We ran DFT-PBE on NbV₂Ge₂ (space group #127) and found that its mean atomic volume is 15 Å³/atom.
When MnSe2O6 (space group P21/c) (-1.5% uniaxial strain along [001]) is calculated with r2SCANh, the magnetic moment per atom is 0.3 μB per atom.
When tetragonal BaC₂ is calculated with AM05, the mean atomic volume is 23 Å³/atom.
When ZrCl4 (space group P2/c) (at 6 GPa) is calculated with GW (G0W0@PBE), the theoretical Eg^dir is 5.025 eV.
We ran GFN1-xTB (tight binding) on InGaPAs (space group #115) (-2.4% biaxial strain in the (110) plane) and found that its mean atomic volume is 24 Å³/atom.
When InAl5As6 (space group Pmm2) is calculated with GW (G0W0@PBE), the theoretical band gap is 1.7 eV.
In experiments on GeSe (Pnma), the smallest direct gap is 1.15 eV (single crystal, room-temperature absorption). We ran rev-vdW-DF2 on orthorhombic GeSe and found that its theoretical Eg^dir is 0.872 eV.
We ran MACE-MPA-0 (machine-learned potential) on ZnHgSTe (space group #160) and found that its elastic stiffness constant C44 is 14.06 GPa, its VRH Poisson's ratio is 0.332, its speed of sound (longitudinal, polycrystalline) is 3.298 km s⁻¹, its vt (polycrystal) is 1.654 km s⁻¹ and its θD from the mean sound velocity is 181.3 K.
When Hf₂SnSiO₈ (space group #119) is calculated with DFT-PBEsol, the theoretical band gap is 3.5 eV.
We ran DFT-r2SCAN on Nb₂MoVO₈ (space group #6) and found that its magnetic moment per atom is 0.3 μB per atom.
In the lab, CaTiO3 (Pnma) shows a static permittivity of 175 (ceramic, microwave frequency). We ran r2SCAN+D3(BJ)-ATM on CaTiO₃ (space group #99) and found that its static εr is 53.
We ran DFT-PBEsol on Cs₂HgTe₂ (space group #55) (on the lattice of Cs2HgSe2) and found that its minimum optical phonon frequency ω_min at the Γ point (imaginary modes negative) is 17.03 cm^-1, its orientationally averaged electronic relative permittivity εr,∞ is 5.642 and its directionally averaged long-wavelength refractive index is 2.375.